Q: What does DFT-r2SCAN give for HfZrRuRh (F-43m)?
A: The lightness in the CIE L*a*b* color space is 71, the a* is 4, the CIE b* is 3 and the C* value in CIELAB color space is 5.

Q: What does DFT-r2SCAN give for Ba$_6$Au$_3$F (barium gold fluoride) (Cmc2$_1$)?
A: The plasma energy ħω_p is 1.43 eV, the root-mean-square Fermi velocity is 1.79 ×10⁵ m/s, the ρ$_{0λ}$ product is 46.3 ×10⁻¹⁶ Ω m², the ħω_p,min is 1.32 eV, the largest principal value of ω$_p$ is 1.60 eV and the ρλ along the most favorable axis is 37.7 ×10⁻¹⁶ Ω m².

Task: estimate the DFT-r2SCAN result for the V-Al-Sn compound V$_4$AlSn (P4/mmm).
Answer: electronic DOS at the Fermi energy 0.93 per eV per atom

Q: What does DFT-r2SCAN give for Y$_2$Zr$_2$GaSb (yttrium zirconium gallium antimonide) (I4mm)?
A: The magnitude of C$_Q$(Ga) is 3.60 MHz, the highest zero-field quadrupole resonance frequency of the Ga nuclei is 1.80 MHz, the electric field gradient V$_{zz}$ at Sb is 1.60 ×10²¹ V/m², the asymmetry parameter η of the Sb EFG tensor is 0.00, the magnitude of C$_Q$(Sb) is 21.0 MHz and the highest zero-field quadrupole resonance frequency of the Sb nuclei is 6.29 MHz.

Task: estimate the DFT-r2SCAN result for LaYAg$_2$As$_4$ (lanthanum yttrium silver arsenide) (P4mm).
Answer: ρλ along the worst axis 610 ×10⁻¹⁶ Ω m²

Task: estimate the r²SCAN+rVV10 shifted to the HSE06 gap result for PtS2Cl6 (P-1).
Answer: refractive index in the long-wavelength limit 2.13, high-frequency relative permittivity 4.54, 589 nm refractive index 2.24, birefringence Δn at long wavelengths 0.274, Δn(589 nm) 0.313 and Abbe number 12

Q: What does DFT-r2SCAN give for La2Au4Ga3Si (P-4m2)?
A: The Fermi-level density of states g(E$_F$) in the presence of SOC is 0.43 per eV per atom.

Task: estimate the DFT-r2SCAN result for the Ca-Ni-Zn compound Ca$_2$Ni$_5$Zn$_5$ (Pmmm).
Answer: ρλ along the worst axis 21.4 ×10⁻¹⁶ Ω m²

Q: What does r²SCAN+rVV10 shifted to the HSE06 gap give for CmAtBr$_2$ (C2/m)?
A: The principal index of refraction at λ = 589 nm with vibration direction 32° from c is 1.95, the 589 nm refractive index along an indicatrix axis inclined at 46° to a is 2.05 and the RI at 589 nm (along b) is 2.06.

Task: estimate the DFT-r2SCAN result for Sr$_2$ZnPtO$_6$ (strontium zinc platinum oxide) (R-3).
Answer: unscreened Drude ħω_p 1.48 eV, lowest unscreened intraband plasma energy over electric-field directions 1.38 eV, percentage of solar radiation absorbed by an opaque slab 78 %, luminous transmittance T$_{lum}$ for a 10 nm thin film 84 %, hyperbolic spectral bandwidth Δ(ħω) 0.00 eV and interband ε$_2$ averaged over 800–2500 nm 5.2

Task: estimate the DFT-r2SCAN result for Li15Ge4 (I-43d).
Answer: lightness in the CIE L*a*b* color space 71, a* -6, CIE b* 3 and C* value in CIELAB color space 7

Task: estimate the DFT-r2SCAN result for Ru5Ir (P-62m).
Answer: wavelength of the dip in reflectivity 400 nm and R at the reflectance dip 70 %

Task: estimate the DFT-r2SCAN result for the La-Co-Ga compound La$_7$Co$_2$Ga$_2$ (Cmmm).
Answer: occupation n_5d per La atom 2.3, band center ε_5d − E$_F$ of occupied La states -1.43 eV, occupation n_4f per La atom 0.2, band center ε_4f − E$_F$ of occupied La states -1.19 eV, occupation n_3d per Co atom 7.9 and band center ε_3d − E$_F$ of occupied Co states -1.67 eV

Task: estimate the DFT-r2SCAN result for the 121Sb Mössbauer resonance in Ba$_2$Pt$_6$GeSb (R-3m).
Answer: Sb isomer shift relative to InSb 3.58 mm/s, Sb Mössbauer quadrupole coupling constant e²qQ -1.28 mm/s, electric field gradient V$_{zz}$ at Sb 2.91 ×10²¹ V/m² and asymmetry parameter η of the Sb EFG tensor 0.00

Task: estimate the DFT-r2SCAN result for Ba8SrGa2 (C2/m).
Answer: electric field gradient V$_{zz}$ at Sr 2.30 ×10²¹ V/m², asymmetry parameter η of the Sr EFG tensor 0.93, magnitude of C$_Q$(Sr) 17.0 MHz, highest zero-field quadrupole resonance frequency of the Sr nuclei 2.62 MHz, electric field gradient V$_{zz}$ at Ga 4.60 ×10²¹ V/m² and asymmetry parameter η of the Ga EFG tensor 0.91

Task: estimate the DFT-r2SCAN result for CaAg2F8 (P4/mcc).
Answer: energy offset between the first and second valence bands 0.00 eV

Q: What does DFT-r2SCAN give for the Mg-Pd-Ag compound Mg$_3$PdAg$_2$ (P4/mmm)?
A: The Bader partial charge averaged over Mg sites is 1.56 e, the Bader partial charge averaged over Pd sites is -1.82 e and the Bader partial charge averaged over Ag sites is -1.43 e.

Q: What does DFT-r2SCAN give for the 119Sn Mössbauer resonance in Y-Rh-Sn compound YRhSn$_3$ (I4mm)?
A: The mean isomer shift δ with respect to CaSnO$_3$ or SnO$_2$ is 2.03 mm/s.

Q: What does DFT-r2SCAN give for V3Fe2Al2 (R-3m)?
A: The electronic DOS at the Fermi energy is 0.42 per eV per atom.

Task: estimate the r²SCAN+rVV10 result for Ba2Rh2Sb (C2/c).
Answer: reflectivity at 450 nm 44 %, reflectivity at 550 nm 50 %, reflectivity at 633 nm 51 % and reflectivity at 650 nm 52 %

Task: estimate the DFT-r2SCAN result for the Ni-Ga-Al compound Ni$_3$Ga$_2$Al (P4/mmm).
Answer: wavelength of the dip in reflectivity 620 nm and R at the reflectance dip 35 %

Task: estimate the DFT-r2SCAN result for SrCa$_2$MoN$_4$ (strontium calcium molybdenum nitride) (Pbca).
Answer: a-axis electron effective mass 0.96 mₑ, m$_e$*[001] 1.8 mₑ and b-axis electron effective mass 6.0 mₑ

Task: estimate the r²SCAN+rVV10 result for C$_9$H$_7$NS$_2$ (P2$_1$/c).
Answer: mean atomic volume 11.1 Å3/atom
As measured, it has a volume of 11.28 Å³/atom (295 K, diffraction).

Q: What does DFT-r2SCAN give for Ba2AuZn4Ga3 (P-4m2)?
A: The mean atomic volume is 22.1 Å3/atom.

Q: What does r²SCAN shifted to the HSE06 gap give for Ca$_2$CdO$_2$Cl$_2$ (C2/m)?
A: The RI at 589 nm (along b) is 1.82, the refractive index at 589 nm nearly normal to the ab plane is 1.82 and the 589 nm refractive index along an indicatrix axis inclined at 9° to a is 1.84.

Q: What does r²SCAN+rVV10 give for CaTi$_4$Te$_8$ (calcium titanium telluride) (R-3m)?
A: The Fermi-level density of states g(E$_F$) in the presence of SOC is 0.55 per eV per atom.

Q: What does DFT-r2SCAN give for BaCu2Ge2 (I4/mmm)?
A: The Bader partial charge averaged over Ba sites is 1.23 e, the Bader partial charge averaged over Cu sites is -0.12 e and the Bader partial charge averaged over Ge sites is -0.50 e.

Q: What does DFT-r2SCAN give for the Y-Zn-Al compound Y$_2$Zn$_{15}$Al$_2$ (R-3m)?
A: The shortest Zn–Zn bond length is 2.52 Å, the shortest Al–Al bond length is 2.59 Å and the minimum Y–Al interatomic distance is 3.07 Å.

Q: What does DFT-r2SCAN give for Ni3Rh4Si (I4/mmm)?
A: The interband imaginary permittivity ε″ at 3 eV is 16 and the interband imaginary permittivity ε″ at 5 eV is 5.4.

Q: What does DFT-r2SCAN give for the Ti-Fe-Pd compound Ti$_4$FePd$_3$ (P4/mmm)?
A: The mean atomic volume is 15.0 Å3/atom.

Q: What does DFT-r2SCAN give for the Rh-Ir-Ga compound Rh$_3$IrGa$_4$ (P4/mmm)?
A: The Bader partial charge averaged over Rh sites is -0.62 e, the Bader partial charge averaged over Ir sites is -1.02 e and the Bader partial charge averaged over Ga sites is 0.72 e.

Task: estimate the DFT-r2SCAN result for the Ti-Ta-Ru compound TiTa$_5$Ru$_6$ (Immm).
Answer: lightness in the CIE L*a*b* color space 79, a* 1, CIE b* -3 and C* value in CIELAB color space 3